DFT results

r2SCAN meta-GGA predicts that Lu16NiTi15O56 (lutetium nickel titanium oxide) [R-3m] has a calculated band gap of 1.92 eV.
HSE06 hybrid DFT predicts that Lu7HfW11SbO48 [P1] has a calculated band gap of 5.63 eV.
Experiment gives MgSb2O6 (P42/mnm) a band gap of 4.05 eV (powder, UV-vis diffuse reflectance). r2SCAN meta-GGA gives trirutile magnesium antimonate a calculated band gap of 2.11 eV.
HSE06 hybrid DFT predicts that CaSc2Se4 (calcium scandium selenide) [R-3m] has a calculated band gap of 2.25 eV.
r2SCAN meta-GGA gives ReGaAl intermetallic [I4mm] a calculated band gap of 0.00 eV.
HSE06 hybrid DFT gives RbAg2I3 (rubidium silver iodide) [Pnma] a calculated band gap of 3.25 eV.
GW (G0W0 from r2SCAN) predicts that Zr2GeSeS4 [R3m] (start: r²SCAN) has a calculated band gap of 1.60 eV.
HSE06 hybrid DFT predicts that ordered Sc0.25Al0.75N [Cm] has a calculated band gap of 5.05 eV.
r2SCAN meta-GGA predicts that K3IrO5 (potassium iridium oxide) [C2/m] has a calculated band gap of 1.07 eV.
Measurements on Sn2Nb2O7 (pyrochlore, Fd-3m) find a band gap of 2.4 eV. HSE06 hybrid DFT predicts that Sn2Nb2O7 [C2/m] has a calculated band gap of 2.52 eV.
r2SCAN meta-GGA predicts that Al2Ge3O9 [P321] has a calculated band gap of 4.53 eV.
r2SCAN meta-GGA gives Y3Sc7O14 [Cm] a calculated band gap of 0.00 eV.
HSE06 hybrid DFT predicts that ZnIn2(P2S6)2 [P2] has a calculated band gap of 2.61 eV.
r2SCAN meta-GGA gives Nb3OsO (niobium osmium oxide) [Im-3] a calculated band gap of 0.00 eV.
HSE06 hybrid DFT predicts that Ba4IrO6 (barium iridium oxide) [R-3c] has a calculated band gap of 1.56 eV.
In experiments on BiSbSe2Te (phase not stated), the band gap is 0.3 eV (single crystal, approximate, bulk gap of topological insulator). HSE06 with spin-orbit coupling predicts that BiSbSe2Te [R3m] has a calculated band gap of 0.08 eV.